DFT results

PET-OMat-S (machine-learned potential) predicts that cubic PbTiO3 [Pm-3m] has an isotropic shear modulus μ (Hill approximation) of 89.34 GPa, an isotropic Young's modulus in the Voigt–Reuss–Hill (VRH) scheme of 228.1 GPa, an elastic tensor component C11 of 277.9 GPa, an elastic tensor component C12 of 116.2 GPa, an elastic tensor component C44 of 95.50 GPa and a VRH Poisson's ratio of 0.277. In experiments on it, the C11 is 234 GPa (cubic paraelectric, 783 K) and the C44 is 62 GPa (cubic paraelectric, 783 K). In experiments on PbTiO3 (P4mm), the Young's modulus is 81 GPa (298 K). In experiments on PbTiO3 (phase not stated), the Poisson's ratio is 0.2 (approximate, ceramic with PbTiO3 main phase).
MACE-MPA-0 (machine-learned potential) predicts that Ta [Im-3m] has an isotropic shear modulus μ (Hill approximation) of 34.27 GPa, an isotropic Young's modulus in the Voigt–Reuss–Hill (VRH) scheme of 97.32 GPa, an elastic tensor component C11 of 240.5 GPa, an elastic tensor component C12 of 183.9 GPa and an elastic tensor component C44 of 38.95 GPa. Measurements on Ta (Im-3m) find a shear modulus of 69.2 GPa (bcc), a Young's modulus of 190 GPa (wire, 0.08 mm diameter), a C11 of 267 GPa (bcc), a C12 of 161.1 GPa (bcc, single crystal, 300 K, adiabatic) and a C44 of 82.6 GPa (single crystal).
GGA-PBEsol predicts that NiO [R-3m] has an isotropic shear modulus μ (Hill approximation) of 77.29 GPa, an isotropic Young's modulus in the Voigt–Reuss–Hill (VRH) scheme of 207.9 GPa, an elastic tensor component C11 of 324.6 GPa, an elastic tensor component C12 of 165.7 GPa, an elastic tensor component C13 of 186.4 GPa and an elastic tensor component C33 of 288.6 GPa. When it is measured, the shear modulus is 90.77 GPa (298 K, Voigt-Reuss-Hill average of measured pseudocubic elastic constants) and the Young's modulus is 231.9 GPa (single crystal, 298 K, Voigt-Reuss-Hill average of measured pseudocubic elastic constants).
GGA-PBE predicts that SnInK [F-43m] has an isotropic shear modulus μ (Hill approximation) of 10.68 GPa, an isotropic Young's modulus in the Voigt–Reuss–Hill (VRH) scheme of 27.24 GPa, an elastic tensor component C11 of 41.69 GPa, an elastic tensor component C12 of 9.53 GPa, an elastic tensor component C44 of 8.07 GPa and a VRH Poisson's ratio of 0.276.
MACE-MPA-0 (machine-learned potential) predicts that InSi2TaO8 [I-4m2] has an isotropic shear modulus μ (Hill approximation) of 80.01 GPa, an isotropic Young's modulus in the Voigt–Reuss–Hill (VRH) scheme of 213.3 GPa, an elastic tensor component C11 of 365.4 GPa, an elastic tensor component C12 of 93.96 GPa, an elastic tensor component C13 of 151.3 GPa and an elastic tensor component C33 of 406.6 GPa.
revPBE+D3 predicts that Sb2Te3 [R-3m] has an isotropic shear modulus μ (Hill approximation) of 21.09 GPa, an isotropic Young's modulus in the Voigt–Reuss–Hill (VRH) scheme of 51.18 GPa, an elastic tensor component C11 of 83.01 GPa, an elastic tensor component C12 of 18.11 GPa, an elastic tensor component C13 of 18.59 GPa and an elastic tensor component C33 of 27.74 GPa. As measured, Sb2Te3 (R-3m) has a shear modulus of 18 GPa (polycrystal, 300 K, resonant ultrasound) and a Young's modulus of 45 GPa (polycrystal, 300 K, resonant ultrasound).
PET-MAD-S 1.6 (machine-learned potential) predicts that ordered Mg0.25Cd0.25Zn0.5S [Pm] has an isotropic shear modulus μ (Hill approximation) of 24.68 GPa and an isotropic Young's modulus in the Voigt–Reuss–Hill (VRH) scheme of 65.89 GPa.
PET-OMAD-S (machine-learned potential) predicts that AlPtLa2Ge2 [Imm2] has an isotropic shear modulus μ (Hill approximation) of 35.45 GPa and an isotropic Young's modulus in the Voigt–Reuss–Hill (VRH) scheme of 92.70 GPa.